According to r2SCAN+U+rVV10, FeSrCl4 [I4122] has a volume per atom of 29 Å3/atom.

At the r2SCAN level, V2RhPd [P4/mmm] shows a volume per atom of 14 Å3/atom.

At the r2SCAN+rVV10 level, C4H6BF4LiO2 [P212121] shows a volume per atom of 10 Å3/atom. In the lab, C4H6BF4LiO2 (P212121) shows a volume of 10.28 Å³/atom (110 K, diffraction).

At the r2SCAN level, Li4OCl2 [I4/mmm] shows a volume per atom of 13 Å3/atom.

At the r2SCAN level, NiMnGe [P4/nmm] shows a volume per atom of 13 Å3/atom.

According to r2SCAN, MnYC2 [Amm2] has a volume per atom of 13 Å3/atom.

According to r2SCAN, Al3EuLaO7 [P21] has a volume per atom of 14 Å3/atom.

According to r2SCAN, AuIrNb2 [P4/mmm] has a volume per atom of 17 Å3/atom.

According to r2SCAN, InPd14Ti [P4/mmm] has a volume per atom of 15 Å3/atom.

At the r2SCAN+U+rVV10 level, Mn(SO4)(OH)·2H2O [P21/c] shows a volume per atom of 9 Å3/atom.

At the r2SCAN level, BeCeLaN3 [P21/m] shows a volume per atom of 15 Å3/atom.

At the r2SCAN level, In2PtPdCa [P4/nmm] shows a volume per atom of 22 Å3/atom.

At the r2SCAN level, Ga3Co4Ti [I4/mmm] shows a volume per atom of 12 Å3/atom.

At the r2SCAN level, Zn5Rh4Mn [C2/m] shows a volume per atom of 13 Å3/atom.

According to r2SCAN, Al14ZnSi [Amm2] has a volume per atom of 16 Å3/atom.

According to r2SCAN, CoHf4Si [I422] has a volume per atom of 18 Å3/atom.

According to r2SCAN, Ti2ScS4 [C2/m] has a volume per atom of 18 Å3/atom.

At the r2SCAN level, Ir12Cr3V [P4/mmm] shows a volume per atom of 14 Å3/atom.

At the r2SCAN level, Sn3Zn6Ba2 [P-62m] shows a volume per atom of 25 Å3/atom.

At the r2SCAN+rVV10 level, Na5AtBr4 [C2/m] shows a volume per atom of 28 Å3/atom.

At the r2SCAN+rVV10 level, Y2FeC [Immm] shows a volume per atom of 21 Å3/atom.

According to r2SCAN+rVV10, Cs2KNp2S7 [I4/mmm] has a volume per atom of 30 Å3/atom.

According to r2SCAN, Mn6V5Si [Cmmm] has a volume per atom of 13 Å3/atom.

At the r2SCAN+rVV10 level, Bi2Au2KRb3 [Pm] shows a volume per atom of 37 Å3/atom.